Calculated properties

Formula  Space group  System  Theory  Remark  Maximum zone-center phonon frequency (no LO-TO splitting) [cm-1]  experiment
VCr2Rh9  P-3m1, trigonal  -  PET-OMat-S (machine-learned potential)  without LO-TO splitting  257  -
W3Zn2CdIn6  Fmmm, orthorhombic  lattice parameters set to W3Zn2CdAl6 values  PET-OMAD-S (machine-learned potential)  without LO-TO splitting  287  -
Bi4Sb2Se3  P-3m1, trigonal  -  HSE06+D3  without LO-TO splitting  162  -
Ti2ZnN  P63/mmc  -1% biaxial strain in the (0001) plane  PBEsol  without LO-TO splitting  644  -
KNa2Au3BiSb  R3m, rhombohedral  -  LDA  without LO-TO splitting  198  -
Ba2AgAu4As3  P-4m2, tetragonal  lattice parameters set to Ba2AgAu4Sb3 values  PBEsol  without LO-TO splitting  143  -
SrPtO3  Cmcm, orthorhombic  -  r²SCAN  without LO-TO splitting  636  -
Mn2CoAl  F-43m, cubic  (110)-plane biaxial strain: +3%, cell clamped out of plane  r²SCAN  doubtful: the run may have ended in a false, metastable or unconverged electronic or spin state; without LO-TO splitting  320  -
In2O3  C2/m  -1.5% uniaxial strain along [100]  PET-OMAD-S (machine-learned potential)  without LO-TO splitting  646  unstrained In2O3 (cubic bixbyite, Ia-3): highest zone-centre phonon = 628 cm⁻¹ (powder, 300 K, Raman scattering)
Fr2NaAlF6  Fm-3m, cubic  -  HSE06  without LO-TO splitting  516  -
RbLi2SbBr6  R-3, rhombohedral  (0001)-plane biaxial strain: +1.6%, cell clamped out of plane  PBEsol  without LO-TO splitting  258  -
MgZn2S3  P3m1, trigonal  -  HSE06  without LO-TO splitting  402  -
CaAgMgSi2  I-4m2, tetragonal  -  LDA  without LO-TO splitting  475  -
CdSnS2  P4/mmm, tetragonal  -  HSE06  without LO-TO splitting  181  -
SrO2  Cmcm  -  PBEsol  without LO-TO splitting  900  SrO2 (I4/mmm): highest zone-centre phonon = 865 cm⁻¹ (powder, Raman)
Ca2ZnTe3  P-3m1, trigonal  -  PET-MAD-S 1.6 (machine-learned potential)  without LO-TO splitting  235  -